PET-OMat-S+D3(BJ) (machine-learned potential) predicts that MgAs$_2$ (I4$_1$22) (applied [110]–[001] shear of +3.6%) has an orientation-averaged phonon thermal conductivity at room temperature of 3.222 W m-1 K-1, a phonon thermal conductivity κ$_{ph}$ in the plane normal to c at room temperature of 2.669 W m-1 K-1, a c-axis component of the lattice thermal conductivity tensor at room temperature of 4.329 W m-1 K-1 and an average lattice thermal conductivity of the isotopically pure crystal at room temperature of 3.240 W m-1 K-1.

DFT (r2SCAN) predicts that Na2Mg2SbP (P4/nmm) (2 + 2 superlattice) has an orientation-averaged phonon thermal conductivity at room temperature of 1.485 W m-1 K-1, a phonon thermal conductivity κ$_{ph}$ in the plane normal to c at room temperature of 1.868 W m-1 K-1, a c-axis component of the lattice thermal conductivity tensor at room temperature of 0.719 W m-1 K-1 and an average lattice thermal conductivity of the isotopically pure crystal at room temperature of 1.528 W m-1 K-1.

DFT-PBEsol gives GaAlSb$_2$ (R3m) (superlattice with 4/4 periodicity) an orientation-averaged phonon thermal conductivity at room temperature of 25.62 W m-1 K-1, a phonon thermal conductivity κ$_{ph}$ in the plane normal to c at room temperature of 27.48 W m-1 K-1, a c-axis component of the lattice thermal conductivity tensor at room temperature of 21.91 W m-1 K-1 and an average lattice thermal conductivity of the isotopically pure crystal at room temperature of 26.10 W m-1 K-1.

DFT-PBEsol predicts that CuGaSTe (I212121) (remark: doubtful) has an orientation-averaged phonon thermal conductivity at room temperature of 6.890 W m-1 K-1 and an average lattice thermal conductivity of the isotopically pure crystal at room temperature of 7.019 W m-1 K-1.

PET-MAD-S 1.6+D3(BJ) (machine-learned potential) gives 1T-HfSe2 (P-3m1) an orientation-averaged phonon thermal conductivity at room temperature of 5.994 W m-1 K-1, a phonon thermal conductivity κ$_{ph}$ in the plane normal to c at room temperature of 8.278 W m-1 K-1, a c-axis component of the lattice thermal conductivity tensor at room temperature of 1.427 W m-1 K-1 and an average lattice thermal conductivity of the isotopically pure crystal at room temperature of 6.045 W m-1 K-1.

Experiment gives Mg2CaSb2 (P-3m1) a thermal conductivity of 4.55 W/(m K) (polycrystal, 295 K, laser flash). PET-OMat-S (machine-learned potential) predicts that Mg$_2$CaSb$_2$ (P$\bar{3}$m1) has an orientation-averaged phonon thermal conductivity at room temperature of 4.449 W m-1 K-1, a phonon thermal conductivity κ$_{ph}$ in the plane normal to c at room temperature of 4.463 W m-1 K-1, a c-axis component of the lattice thermal conductivity tensor at room temperature of 4.423 W m-1 K-1 and an average lattice thermal conductivity of the isotopically pure crystal at room temperature of 4.489 W m-1 K-1.

PET-OMat-S (machine-learned potential) gives Al$_3$NPAs (Imm2) (-1% axial strain in the [010] direction) an orientation-averaged phonon thermal conductivity at room temperature of 22.04 W m-1 K-1 and an average lattice thermal conductivity of the isotopically pure crystal at room temperature of 22.04 W m-1 K-1.

In the lab, InAgTe2 (I-42d) shows a thermal conductivity of 1.57 W/(m K) (polycrystal, 295 K, less the electrons' part, laser flash) and a thermal conductivity of 0.015 W/(cm K) (chalcopyrite). PET-OMAD-S (machine-learned potential) predicts that chalcopyrite InAgTe$_2$ has an orientation-averaged phonon thermal conductivity at room temperature of 2.425 W m-1 K-1, a phonon thermal conductivity κ$_{ph}$ in the plane normal to c at room temperature of 2.436 W m-1 K-1, a c-axis component of the lattice thermal conductivity tensor at room temperature of 2.404 W m-1 K-1 and an average lattice thermal conductivity of the isotopically pure crystal at room temperature of 2.435 W m-1 K-1.

DFT-PBEsol gives CdCN$_2$ (R$\bar{3}$m) (+1.5% axial strain in the [1$\bar{1}$00] direction) (remark: doubtful) an orientation-averaged phonon thermal conductivity at room temperature of 5.793 W m-1 K-1, a c-axis component of the lattice thermal conductivity tensor at room temperature of 6.930 W m-1 K-1 and an average lattice thermal conductivity of the isotopically pure crystal at room temperature of 5.834 W m-1 K-1.

PET-OMat-S (machine-learned potential) predicts that Pb2CdS2Se (P-3m1) (at 3 GPa) has an orientation-averaged phonon thermal conductivity at room temperature of 1.162 W m-1 K-1, a phonon thermal conductivity κ$_{ph}$ in the plane normal to c at room temperature of 1.106 W m-1 K-1, a c-axis component of the lattice thermal conductivity tensor at room temperature of 1.275 W m-1 K-1 and an average lattice thermal conductivity of the isotopically pure crystal at room temperature of 1.164 W m-1 K-1.

As measured, CdSe (P63mc) has a thermal conductivity of 9 W/(m K) (295 K). DFT (r2SCAN) gives zincblende CdSe (F$\bar{4}$3m) an orientation-averaged phonon thermal conductivity at room temperature of 9.099 W m-1 K-1 and an average lattice thermal conductivity of the isotopically pure crystal at room temperature of 9.446 W m-1 K-1.

When InCuTe2 (I-42d) is measured, the thermal conductivity is 4.9 W/(m K) (chalcopyrite, 300 K), the thermal conductivity is 6.12 W/(m K) (polycrystal, 295 K, laser flash) and the thermal conductivity is 5.4 W/(m K) (300 K). PET-MAD-S 1.6 (machine-learned potential) predicts that chalcopyrite InCuTe$_2$ has an orientation-averaged phonon thermal conductivity at room temperature of 8.654 W m-1 K-1, a phonon thermal conductivity κ$_{ph}$ in the plane normal to c at room temperature of 8.659 W m-1 K-1, a c-axis component of the lattice thermal conductivity tensor at room temperature of 8.644 W m-1 K-1 and an average lattice thermal conductivity of the isotopically pure crystal at room temperature of 8.779 W m-1 K-1.